Computed values

orthorhombic HNiO$_2$ (Cmc2$_1$) was studied in r2SCAN (remark: the magnetic order is undecided), where its maximum local magnetic moment equals 0.85 μB, its μ$_{0M}$ equals 0.00 T and its E(lowest non-FM order) − E(FM) equals -1.5 meV per magnetic atom.
La3BC3 (P4/mmm) was studied in r2SCAN, where its enthalpy of formation equals -0.33 eV atom⁻¹.
Within r2SCAN+rVV10, trigonal europium iron phosphide Eu$_2$FeP$_2$ (P-3m1) is found to have a density of 6.47 g/cc, a cohesive energy of the solid of 4.38 eV atom⁻¹ and a total DOS at the Fermi energy of 1.139 per eV per atom.
Within a learned potential, on a structure that the potential relaxed and DFT didn't, orthorhombic lithium oxide LiO (Cmce) is found to have a volume after relaxation with a machine-learning interatomic potential instead of DFT of 8.50 Å³ per atom, an E$_f$ (MLIP energy and geometry, not DFT-relaxed) of -1.593 eV atom⁻¹ and an energy relative to competing phases from a machine-learning potential, on a geometry optimized with the potential but not with DFT of 51 meV atom⁻¹. Experiment gives Li2O2 (P63/mmc) a formation enthalpy of -151.2 kcal/mol (298 K). Experiment gives LiO (P63/mmc) a volume of 8.47 Å³/atom (diffraction).
Within HSE06, ZnInAlSe4 (I-4) is found to have a calculated band gap of 2.32 eV.
Within r2SCAN, Ga3Al5O12 (R3) is found to have a density of 4.99 g/cc, an energy relative to competing phases of 13 meV atom⁻¹ and a cohesive energy of the solid of 5.87 eV atom⁻¹.
Within r2SCAN+rVV10, monoclinic lithium manganese scandium selenide LiMn$_2$ScSe$_4$ (P2$_1$/c) is found to have a volume per atom of 19.9 Å³ per atom.
Within r2SCAN+U, NaMnAsO4 (R-3) is found to have a magnetization M of 0.00 μ_B/atom.
Within r2SCAN, cubic Ru-Co-Sn compound Ru$_2$CoSn (Fm-3m) is found to have a calculated band gap of 0.00 eV.
Within PBEsol, hexagonal Sr-Ir-Ga compound SrIr$_3$Ga$_2$ (P6/mmm) is found to have an enthalpy of formation of -0.46 eV atom⁻¹.
Within r2SCAN, cubic thallium calcium iodide TlCaI$_3$ (Pm-3m) is found to have a high-frequency dielectric constant ε$_∞$ (r2SCAN) of 3.95.
Within r2SCAN, Nb2Ni2In (P4/mbm) is found to have a G of 57 GPa and an E of 155 GPa.
Within r2SCAN, Sr4SiI3Br (C2/m) is found to have a magnetization M of 0.00 μ_B/atom.
orthorhombic B$_2$F$_7$K (Pca2$_1$) was studied in an optimally tuned hybrid, where its calculated band gap equals 15.06 eV.
triclinic potassium manganese chloride KMnCl$_4$ (P-1) was studied in r2SCAN+U+rVV10, where its maximum local magnetic moment equals 3.79 μB and its μ$_{0M}$ equals 0.30 T.
Within HSE06, monoclinic LiMo$_2$NS$_3$ (Pm) is found to have a calculated minimum direct band gap of 2.06 eV.